Sn6PtMn6 in Amm2, orthorhombic by r2SCAN+rVV10 => volume 19.3 Å³ per atom
Mn2SrBaP4 in Amm2, orthorhombic by r²SCAN => volume 22.7 Å³ per atom
RuK3O4 in I-42m, tetragonal by r²SCAN => volume 19.1 Å³ per atom
AgCoCl3 in P3m1 by r2SCAN+rVV10 => volume 20.8 Å³ per atom
InMnCsF6 in F-43m, cubic by r2SCAN+U => volume 17.1 Å³ per atom
KB2AsO6 in Cc, monoclinic by HSE => volume 10.9 Å³ per atom
LiH6AsO6 in P31c, trigonal by r2SCAN+rVV10 => volume 7.1 Å³ per atom
SrCaPb in F-43m by r²SCAN => volume 40.0 Å³ per atom; vs measured: SrCaPb (Pnma): volume 35.84 Å³/atom (diffraction)
BaCo2O4 in Ima2 by r2SCAN+U => volume 15.2 Å³ per atom
Ca2NiO2(PO4) in Cmc21 by r2SCAN+U => volume 12.1 Å³ per atom
LaYOSe2 in P21/m by r2SCAN+rVV10 => volume 24.5 Å³ per atom
AgLiTe in I4/mmm, tetragonal by r2SCAN+rVV10 => volume 32.3 Å³ per atom
TiPtBe2 in Fm-3m by r²SCAN => volume 11.6 Å³ per atom
Ga2Hg3S2Cl8 in P-3m1, trigonal by GGA-PBE => volume 33.8 Å³ per atom
Eu2SiS4 in P2_1/m, monoclinic by r2SCAN+rVV10 => volume 23.1 Å³ per atom; vs measured: volume 23.93 Å³/atom (100 K, diffraction)
LuFe2Si2 in I4/mmm, no spin by r²SCAN => volume 14.2 Å³ per atom
SbTeCl in P3m1, trigonal by r²SCAN => volume 32.6 Å³ per atom
GaTc2Ti in Fm-3m, cubic by r²SCAN => volume 14.4 Å³ per atom
TiHCl2 in C2/m, monoclinic by r2SCAN+U => volume 20.4 Å³ per atom
Ni2Yb2O7 in Fd-3m, cubic by r2SCAN+U => volume 10.4 Å³ per atom
Mn4ZrP2 in P4_2/mnm, tetragonal by r²SCAN => volume 13.2 Å³ per atom
RbSeBr3 in P2_1/m, monoclinic by r2SCAN+rVV10 => volume 33.6 Å³ per atom
La2GeI2 in R-3m, rhombohedral by rev-vdW-DF2 => volume 37.1 Å³ per atom; vs measured: volume 37.51 Å³/atom (diffraction)
La2MnO4 in I4/mmm by r2SCAN+rVV10 => volume 13.8 Å³ per atom
rutile TaO2 by r²SCAN => volume 11.7 Å³ per atom; vs measured: TaO2 (I41/a): volume 11.31 Å³/atom (diffraction)
β-ReCl4 by r2SCAN+rVV10 => volume 23.7 Å³ per atom
Mn4AsBr5 in C2/m by HSE06+D3 => volume 23.4 Å³ per atom
CrSiB in Cmcm, orthorhombic, nonmagnetic calculation by r²SCAN => volume 9.4 Å³ per atom
V3Ti3Si2B in P-62m, hexagonal by r²SCAN => volume 13.5 Å³ per atom
W in Im-3m by GGA-PBE => volume 16.1 Å³ per atom; vs measured: volume 15.85 Å³/atom (diffraction)
Tl2RaO4 in Fd-3m by r²SCAN => volume 18.1 Å³ per atom
SrNaCl3 in R-3, rhombohedral by r2SCAN+rVV10 => volume 28.3 Å³ per atom